DFT results

Sb5Ga2P6As (space group R3m), lattice fixed to that of In5Ga2P6As by AM05 => computed band gap 0.00 eV
Hf2Zr2Se7Te (space group Pm) by rev-vdW-DF2 => computed band gap 0.00 eV
Sc2Pd3Ag (space group P4mm) by rMS-RPBEl => computed band gap 0.00 eV
InGa5AsSb5 (space group P3m1) by hybrid DFT (HSE06) => computed band gap 0.61 eV
InSb4Te7 (space group P-3m1), -1.6% biaxial strain in the (0001) plane by OFR2 => computed band gap 0.00 eV
chromium disilicide (CrSi2) (space group Fddd), strained +1.12% in shear between [010] and [100] by hybrid DFT (HSE06) (remark: doubtful: the k-points may have missed a band edge, or a crossing of bands) => computed band gap 0.85 eV [experiment: unstrained CrSi2 (C40 hexagonal, P6222): band gap 0.35 eV (indirect)]
PrAuAl3 (space group I4mm) by hybrid DFT (HSE06) => computed band gap 0.00 eV
Fe2SiGe (space group P21) by AM05 => computed band gap 0.00 eV
cobalt monogermanide (CoGe) (space group P63/mmc), initially wurtzite by hybrid DFT (HSE06) => computed band gap 0.00 eV [experiment: CoGe (P213): band gap 0 eV (metallic, no gap)]
TiPtS4 (space group P2/m) by r2SCAN+D3(BJ) => computed band gap 0.66 eV
HfTaTeSSe2 (space group Pm) by r2SCAN+rVV10+SOC => computed band gap 0.00 eV
chalcopyrite silver aluminum diselenide, (001)-plane biaxial strain: +1% by hybrid DFT (HSE06) => computed band gap 2.31 eV [experiment: unstrained AgAlSe2 (chalcopyrite, I-42d): band gap 2.55 eV]
Mn2Cl2BrI (space group Cm), spins parallel by hybrid DFT (HSE06) => computed band gap 2.84 eV
AgCo4Ni3 (space group P3m1), (0001)-plane biaxial strain: -0.75% by optB88-vdW => computed band gap 0.00 eV
ZrRuCoMg (space group F-43m), lattice fixed to that of ZrRuCoAl by HISS => computed band gap 0.00 eV
Mn6S4SeTe (space group Cm) by hybrid DFT (HSE06) (remark: not the ground state) => computed band gap 1.37 eV